Simulation summary

DFT-HSE06 run on Ga2Cu2ZrHf (P-6m2, #187), -1% uniaxial strain along [0001] finished: calculated VBM–CBM gap = 0.00 eV
DFT-HSE06 run on Sn2Zn2SrBa (P-3m1, #164), -2.4% biaxial strain in the (0001) plane finished: calculated VBM–CBM gap = 0.00 eV
HSE12s run on Mo2Ta4ZrHfC6 (Pm, #6), -0.75% biaxial strain in the (010) plane finished: calculated VBM–CBM gap = 0.00 eV
DFT-HSE06 run on Rb3SbSeTe3 (R3m, #160) finished: calculated VBM–CBM gap = 1.69 eV
HLE16 run on Zn3Pb3Se5Te (P3m1, #156) finished: calculated VBM–CBM gap = 1.14 eV
DD-RSH-CAM run on SiSSe (I-4m2, #119) finished: calculated VBM–CBM gap = 2.56 eV
rVV10 run on C8H28F6N2O4V2 (P-1, #2), at 0.5 GPa finished: calculated VBM–CBM gap = 1.47 eV
DFT-HSE06 run on InGa6As5Bi2 (Imm2, #44) finished: calculated VBM–CBM gap = 0.00 eV
MS2 run on Ga2Se2Te (I41md) finished: calculated VBM–CBM gap = 2.06 eV
PBEsol+DMFT run on Cu3NbTi4 (P4/mmm, #123) finished: calculated VBM–CBM gap = 0.00 eV
DFT-r2SCAN run on VMgSe2 (C2/m, #12) finished: calculated VBM–CBM gap = 1.12 eV
DFT-r2SCAN run on SnIn2MgAs4 (Fmm2, #42) finished: calculated VBM–CBM gap = 0.59 eV
AM05 run on Y5AsSe4 (Immm, #71), on the lattice of Sc5AsSe4 finished: calculated VBM–CBM gap = 0.00 eV
MS-PBEl run on Sn2Hg2AsSb3 (Fmm2, #42) finished: calculated VBM–CBM gap = 0.00 eV
DFT-PBEsol run on Zn3Hg2SSe4 (R3m, #160), on the lattice of Cd2Zn3SSe4 finished: calculated VBM–CBM gap = 0.00 eV
MN12-SX run on YNa2KCl6 (R3, #146) finished: calculated VBM–CBM gap = 6.17 eV
DFT-r2SCAN run on SnInO3 (P-31m, #162), -0.8% biaxial strain in the (0001) plane finished: calculated VBM–CBM gap = 1.51 eV
BEEF-vdW run on LaLi5 (F-43m) finished: calculated VBM–CBM gap = 0.00 eV
PBEsol+DMFT run on CrMn2ZnO6 (R3, #146), -0.75% biaxial strain in the (0001) plane finished: calculated VBM–CBM gap = 0.32 eV
DFT-HSE06 run on Ga3AlAg4S8 (C2, #5) finished: calculated VBM–CBM gap = 2.48 eV
GW (G0W0 from r2SCAN) run on C2H6Zn (P2_1/c, #14), at 4 GPa finished: calculated VBM–CBM gap = 6.02 eV
HSEsol run on PdPt2La3Mg3 (P-62m, #189) finished: calculated VBM–CBM gap = 0.00 eV
DFT-PBEsol run on SnZrLaKO6 (P-42_1m, #113) finished: calculated VBM–CBM gap = 2.89 eV
DFT-r2SCAN run on YC2 (C2/c, #15) finished: calculated VBM–CBM gap = 0.00 eV [observed: YC2 (CaC2 type (C11a), body-centred tetragonal, I4/mmm): band gap = 0 eV (a metal, no gap)]
HSEsol run on C10H22MnN4O16P4 (P-1), at 7.5 GPa finished: calculated VBM–CBM gap = 4.46 eV
DSH run on Bi2Ag2CsRb3 (Pm, #6) finished: calculated VBM–CBM gap = 1.48 eV
PBE0-1/3 run on Sn2Cd2MgS5 (R-3m, #166) finished: calculated VBM–CBM gap = 1.76 eV
DFT-HSE06 run on Sn3ZrS4Te4 (C2, #5) finished: calculated VBM–CBM gap = 0.00 eV
DFT-HSE06 run on Sn2Te3 (R-3m, #166), on the lattice of Pt2Te3 finished: calculated VBM–CBM gap = 0.00 eV
evGW@r2SCAN run on AlIn6Sb7 (R3, #146) finished: calculated VBM–CBM gap = 0.37 eV
DFT-HSE06 run on double perovskite MoFeBa2O6 (Fm-3m, #225), -2.4% biaxial strain in the (110) plane (remark: doubtful) finished: calculated VBM–CBM gap = 0.00 eV
SCAN run on Ruddlesden-Popper TiSr2O4 (I4/mmm, #139), +3% shear strain between [110] and [001] finished: calculated VBM–CBM gap = 2.44 eV [observed: TiSr2O4 (I4/mmm): optical gap = 3.46 eV (from a Tauc plot for an indirect gap, at an unstated temperature, by diffuse reflectance, on a powder)]